{"formula": "SrCu2O3", "sg": "Cmmm, orthorhombic", "case": "at p = 4.5 GPa", "xc": "r2SCAN meta-GGA", "maximum first-shell bond length around strontium [Å]": 2.584, "relative volume variation [%]": -4.508}
{"formula": "WSnSe4", "sg": "P-6m2", "case": "-1.2% biaxial strain in the (0001) plane", "xc": "LAK", "electronic DOS in a window of about ±0.2 eV centered on the Fermi energy [states/eV per atom]": 0.259}
{"formula": "MoWSSe3", "sg": "P3m1, trigonal", "case": "-1.5% axial strain in the [0001] direction", "xc": "rev-vdW-DF2", "directional harmonic mean hole mass ⟨1/mh*⟩⁻¹ [m_e]": 0.850, "energy relative to the unstrained structure [meV atom⁻¹]": 0.906, "axial stress under uniaxial loading (tensile positive) [GPa]": -0.857}
{"formula": "Zr3Mo2Si3", "sg": "P63/mcm, hexagonal", "xc": "MACE-MPA-0 (machine-learned potential)", "stiffness matrix element C44 [GPa]": 54.95, "VRH Poisson's ratio": 0.301, "vL (polycrystal) [km/s]": 6.458, "polycrystalline transverse sound velocity [km/s]": 3.447, "ΘD (elastic) [K]": 445.6}
{"formula": "orthorhombic tridymite (silicon dioxide)", "sg": "C2221, orthorhombic", "case": "-1% axial strain in the [010] direction", "xc": "HSE06@PBE", "computed Eg^dir [eV]": 7.377, "measured": "unstrained SiO2 (P42/mnm): optical gap = 8.75 eV (single crystal, 290 K, optical absorption threshold)"}
{"formula": "K2LiCoP2", "sg": "Ibam, orthorhombic", "xc": "DFT (PBE)", "maximum spin magnetic moment on a single atom [Bohr magnetons]": 0.010}
{"formula": "Hf3ZrO8", "sg": "P-4m2, tetragonal", "xc": "DFT (PBE)", "computed band gap [eV]": 4.51}
{"formula": "silver indium diselenide", "sg": "I41/amd, tetragonal", "xc": "DFT (PBEsol)", "volume [A^3/atom]": 21.7, "measured": "AgInSe2 (I-42d): volume = 27.00 Å³/atom (diffraction)"}
{"formula": "SiGe", "sg": "Pmma, orthorhombic", "case": "-0.8% axial strain in the [001] direction", "xc": "PET-MAD-S 1.6 (machine-learned potential)", "remark": "without LO-TO splitting", "highest-frequency Γ mode without LO–TO splitting [1/cm]": 483, "measured": "Si0.5Ge0.5 (diamond-type random alloy, Fd-3m): highest zone-centre phonon = 490 cm⁻¹ (film, 300 K, Raman scattering)"}
{"formula": "vanadium hemicarbide", "sg": "P-3m1, trigonal", "xc": "DFT (PBEsol)", "VRH Poisson's ratio": 0.325, "vL (polycrystal) [km/s]": 7.788, "polycrystalline transverse sound velocity [km/s]": 3.966, "ΘD (elastic) [K]": 602.6, "measured": "V2C (phase not stated): Debye temperature = 490 K (calorimetric, low-temperature specific heat)"}
{"formula": "PtNiAl3", "sg": "P3m1, trigonal", "case": "at p = 8 GPa", "xc": "TPSS", "electronic DOS in a window of about ±0.2 eV centered on the Fermi energy [states/eV per atom]": 0.207}
{"formula": "Mg2YTaO6", "sg": "P4/mmm, tetragonal", "xc": "SevenNet-l3i5 (machine-learned potential)", "E_f [eV per atom]": -2.24}
{"formula": "BaClBr", "sg": "P4/nmm, tetragonal", "xc": "GW (G₀W₀@PBE)", "remark": "doubtful: differences from other cells or methods may come from unequal k-meshes, smearings or other settings", "computed Eg^dir [eV]": 6.591}
{"formula": "titanium(IV) sulfide", "case": "two-dimensional crystal", "xc": "GFN1-xTB (tight binding)", "remark": "without LO-TO splitting", "highest-frequency Γ mode without LO–TO splitting [1/cm]": 307}
{"formula": "HfPtSe4", "sg": "P2/m, monoclinic", "xc": "DFT (PBEsol)", "computed band gap [eV]": 0.00}
{"formula": "Ga2Al2AsSb3", "sg": "P-4m2", "xc": "DFT (PBE)", "computed Eg^dir [eV]": 0.594}
{"formula": "TiVN2", "sg": "R-3m, rhombohedral", "xc": "TPSS", "electronic DOS in a window of about ±0.2 eV centered on the Fermi energy [states/eV per atom]": 0.546, "mean Fermi velocity ⟨vF⟩ [10⁵ m/s]": 4.665}
{"formula": "PbZnSeTe", "sg": "R3m, rhombohedral", "xc": "DFT (PBE)", "directional harmonic mean hole mass ⟨1/mh*⟩⁻¹ [m_e]": 0.412}
{"formula": "antiperovskite Rb3AuO", "sg": "Pm-3m", "xc": "LDA (VWN)", "remark": "doubtful: the gap is so narrow that the bands may be crossed or inverted", "computed Eg^dir [eV]": 0.102}
{"formula": "anatase-type SnO2", "sg": "I41/amd", "case": "on the lattice of ZrO2", "xc": "MACE-MPA-0 (machine-learned potential)", "remark": "without LO-TO splitting", "highest-frequency Γ mode without LO–TO splitting [1/cm]": 562, "measured": "unstrained SnO2 (P42/mnm): highest zone-centre phonon = 781 cm⁻¹ (Raman)"}
{"formula": "WGeSi", "sg": "Pm", "case": "+1% biaxial strain in the (001) plane", "xc": "DFT (PBE)", "lattice parameter a [Å]": 4.704, "unit cell dimension b [Å]": 4.698, "c [Å]": 8.035, "crystal density [g/cm³]": 10.64, "average nearest-neighbour interatomic distance [Å]": 2.639, "shortest Ge–neighbor distance in the first coordination shell [Å]": 2.642}
{"formula": "In2Sc5AlN8", "sg": "P3m1, trigonal", "case": "lattice parameters set to In2Ga5AlN8 values", "xc": "DFT (PBE)", "directional harmonic mean hole mass ⟨1/mh*⟩⁻¹ [m_e]": 0.819}
{"formula": "gamma-cuprous bromide", "case": "uniaxial [110] strain of +1.6%, laterally clamped", "xc": "DFT (PBEsol)", "energy relative to the unstrained structure [meV atom⁻¹]": 1.116, "axial stress under uniaxial loading (tensile positive) [GPa]": 1.178}
{"formula": "alpha-iron sesquioxide", "sg": "R-3c, rhombohedral", "case": "ferromagnetic", "xc": "DFT (PBEsol)", "magnetization M [μ_B/atom]": 0.40, "measured": "Fe2O3 (α (hematite), R-3c): saturation moment per atom = 0.002 μB (in a saturating field, along perpendicular to [111], weak ferromagnetic moment of canted antiferromagnet)"}